Simulation summary

Ir$_7$Hg in Fm-3m ((111)-plane biaxial strain: -1.5%) was studied in vdW-DF-cx, where its electronic density of states near the Fermi level (within about 0.2 eV) equals 0.997 states/eV per atom, its strain energy per atom equals 14.52 meV/atom and its average in-plane stress (σ$_{xx}$ + σ$_{yy}$)/2 (tensile > 0) equals -11.05 GPa.
Na$_3$ClBr$_2$ in P-3m1 was studied in DFT (LDA), where its elastic stiffness c13 equals 20.79 GPa, its elastic stiffness c33 equals 42.27 GPa, its elastic stiffness c44 equals 20.44 GPa, its ν (Hill average) equals 0.269, its longitudinal sound speed in the polycrystalline material equals 3.916 km/s and its isotropic aggregate V$_S$ equals 2.203 km/s.
Within DFT-r2SCAN, RbCeTe$_2$ in R-3m is found to have a cell volume per atom of 40.3 Å3/atom. In experiments on it, the volume is 39.57 Å³/atom (diffraction).
Within DFT-PBEsol, TaCoRu in P63/mmc is found to have a Debye temperature derived from elastic moduli of 398.2 K.
Ni$_{13}$Co$_2$ in C2/m was studied in PET-OMat-S (machine-learned potential) (remark: without LO-TO splitting), where its ω$_{max}$(Γ) equals 281 cm^-1.
Zr$_5$C$_4$O in Immm was studied in DFT-HSE06, where its calculated band gap equals 0.00 eV.
Within mBJ, Y4SiO8 in C2/m (at 6 GPa) is found to have a calculated lowest direct bandgap of 5.323 eV.
Ba$_2$TlPCl$_2$ in P-6m2 (-1.5% [1-100] uniaxial strain) was studied in rev-vdW-DF2, where its lowest zone-center optical phonon frequency (negative if imaginary) equals 24.09 cm^-1.
Within DFT-r2SCAN, NbRuIrCu in Pmmm ((001)-plane biaxial strain: +1.2%) is found to have a longest Nb–X distance (X = first-shell neighbor) of 2.801 angstrom and a lattice strain Δd/d$_0$ of the (001) planes of -1.261 %.
Within DFT-PBEsol, Pt$_2$Al in Pnma ((010)-plane biaxial strain: +2.4%) is found to have a cell volume per atom of 14.7 Å3/atom.
Within MACE-MPA-0 (machine-learned potential), Mo$_2$CrTaN$_4$ in P-3m1 is found to have an E$_f$ of -0.56 eV per atom.
Within DFT-PBEsol, Fr$_2$NiF$_6$ in Fm-3m ((001)-plane biaxial strain: +0.75%) (remark: doubtful) is found to have a conduction-band effective mass of 5.21 m_0.